Computed values

[r2SCAN] 1T-platinum diselenide (P-3m1), -1% uniaxial strain along [0001]: calculated band gap = 0.00 eV; vs lab value: PtSe2 (1T, P-3m1): band gap 0.62 eV (film, bilayer, scanning tunneling spectroscopy)
[WC] CdKSb (P6_3mc), on the lattice of KZnSb: calculated band gap = 0.00 eV
[PBEsol] SnSiO4 (Cmmm): calculated band gap = 1.79 eV
[PBEsol] MgSb2 (P21/m): calculated band gap = 0.00 eV
[PBEsol] Cr2ScCuSe6 (R3): calculated band gap = 0.00 eV
[optB88-vdW] CdCl2 (cadmium(II) chloride) (R-3m), +4.5% shear strain between [1-100] and [0001]: calculated band gap = 3.14 eV; vs lab value: unstrained CdCl2 (R-3m): band gap 6.4 eV (single crystal, near-normal-incidence reflectance)
[revTPSS] W4S3Se5 (P3m1): calculated band gap = 0.70 eV
[rVV10] SbB5N6 (P-6m2): calculated band gap = 0.00 eV
[LDA] ZrSiS4 (Cmmm): calculated band gap = 0.00 eV
[PBEsol] SnZrSr2O6 (I4/m): calculated band gap = 3.81 eV
[HSE06] Cu3TeS3Cl (R3m), +1.5% shear strain between [1-100] and [11-20]: calculated band gap = 1.73 eV
[LAK] YScInN3 (Cmcm): calculated band gap = 1.22 eV
[PBEsol] WTaN2 (Imm2), +4.5% shear strain between [100] and [001]: calculated band gap = 0.00 eV
[r2SCAN+rVV10] ZnCd5S5Se (P2): calculated band gap = 1.48 eV
[HSE06@PBE] SbPO5 (Cc), on the lattice of AsPO5: calculated band gap = 3.35 eV
[GW (G0W0 from PBE)] KTaO3 (potassium tantalum oxide) (Pm-3m), +2% biaxial strain in the (001) plane, other dimensions held: calculated band gap = 2.99 eV; vs lab value: unstrained KTaO3 (perovskite, Pm-3m): band gap 3.5 eV (approximate)